Simulation summary

r2SCAN predicts that Sr₂AlRuO₆ (strontium aluminum ruthenium oxide) [Fm3̄m] has a formation enthalpy of -2.6 eV per atom.

r2SCAN+rVV10 gives Rb₂Mn₃SnAs₄ (rubidium manganese tin arsenide) [C222] a formation enthalpy of -0.5 eV per atom.

rev-vdW-DF2 predicts that Tl₂O (thallium oxide) [P4̄m2] has a formation enthalpy of -0.6 eV per atom. Experiment gives Tl2O (R-3m) a formation enthalpy of -179 kJ/mol.

r2SCAN gives Si3P2H6 [I213] a formation enthalpy of -0.1 eV per atom.

r2SCAN+rVV10 gives Cs₂HgSnPo₄ [C222] a formation enthalpy of -0.5 eV per atom.

r2SCAN+U predicts that Na2NiFeO4 [C2/m] has a formation enthalpy of -1.6 eV per atom.

r2SCAN gives LaBe2H7 [R-3] a formation enthalpy of -0.3 eV per atom.

r2SCAN gives Li₅CuS₃ (lithium copper sulfide) [Cccm] a formation enthalpy of -1.3 eV per atom.

r2SCAN+rVV10 gives He2MoS2 [P3m1] a formation enthalpy of -0.6 eV per atom.

r2SCAN predicts that NaNi4O4F [P2/m] has a formation enthalpy of -1.4 eV per atom.

r2SCAN gives K₅Ni₂Sn₅As₆ (potassium nickel tin arsenide) [P3m1] a formation enthalpy of -0.4 eV per atom.

r2SCAN gives CaGa₂O₄ (calcium gallium oxide) [P2₁/c] a formation enthalpy of -2.5 eV per atom.

r2SCAN+rVV10 gives arsenolite (As4O6) [Fd-3m] a formation enthalpy of -1.3 eV per atom. When As4O6 (Fd-3m) is measured, the formation enthalpy is -657.06 kJ/mol for As2O3 (arsenolite, 298 K, electrochemical potential and calorimetry).

PBE predicts that the Sc-Co-Ni-Ga compound Sc₂CoNiGa₂ [P2₁/m] (no spin) has a formation enthalpy of -0.6 eV per atom.

r2SCAN gives NaAlP₂S₆ [Fdd2] a formation enthalpy of -0.8 eV per atom.

r2SCAN predicts that LiNi₅Si₂ (lithium nickel silicide) [R3̄m] has a formation enthalpy of -0.4 eV per atom.

r2SCAN+rVV10 gives LaAsO₃ [Pnma] a formation enthalpy of -2.7 eV per atom.

r2SCAN gives CuMn₂Se₄ (copper manganese selenide) [Fd3̄m] a formation enthalpy of -0.7 eV per atom.

PBE predicts that Y₂WO₆ (yttrium tungsten oxide) [P4̄2₁m] has a formation enthalpy of -3.0 eV per atom. Measurements on Y2WO6 (P2/c) find a formation enthalpy of -2929 kJ/mol.

r2SCAN gives LiGeSiN₃ [Cc] a formation enthalpy of -0.9 eV per atom.

r2SCAN predicts that cubic Laves phase NpIr₂ has a formation enthalpy of -0.7 eV per atom.

r2SCAN gives Ca₂PbIrO₆ (calcium lead iridium oxide) [R3] a formation enthalpy of -1.9 eV per atom.

r2SCAN gives Heusler Au₂ZrIn a formation enthalpy of -0.5 eV per atom.

PBE predicts that YBO₂Se [Cmc2₁] has a formation enthalpy of -2.5 eV per atom.